Simulation summary

With MACE-MPA-0 (machine-learned potential), we obtain for AlCo6Ge3Si3 in #187 (under an applied pressure of 3 GPa) an atomic volume of 12.2 Å³ per atom.
With PBE+D3(BJ), we obtain for rock-salt AgBr an atomic volume of 23.6 Å³ per atom. Experiment gives AgBr (Fm-3m) a volume of 24.07 Å³/atom (diffraction).